crystal, space group, method, calculated band gap [eV], experiment
Be1 F4 O4 P2, I-4, an optimally tuned hybrid, 11.96, -
Hf3B4C, P63/mmc, r²SCAN, 0.00, -
Br5 K2 Pd1, P4/mmm, HSE, 0.85, -
Cs1 P12 Rh4, Im-3, GGA-PBE, 0.00, -
Cl4 La3 O4 Sb1, Pmm2, HSE, 4.77, -
Cu1 Na1 S1, Pnma, DD-r2SCANH with spin-orbit coupling, 3.16, -
Be1 F4 Li1 Rb1, P63, evGW0, 12.62, -
Mg2 P2 Se6, R-3, r2SCAN+rVV10, 2.44, -
N2O4, P-1, r2SCAN+rVV10, 2.76, -
Ar1 Ca1 Cl2, R-3m, DD-r2SCANH, 9.97, -
Al2 Be1 O6 Ti1, P-1, HSE, 4.61, -
S4 Tl2 Zn1, Fd-3m, HSE06+D3, 1.10, -
A7 P, -, r2SCAN+rVV10, 0.00, "P (black phosphorus (orthorhombic), Cmce): band gap 0.33 eV (4.4 K, scanning tunneling spectroscopy)"
Cd1 Pb1 Se2, Pnma, r2SCAN+rVV10, 1.30, -
Bi1 Cl1 Se1, Pnma, HSE, 2.37, -
Cr1 K3 O4, I-42m, GGA-PBE, 0.00, -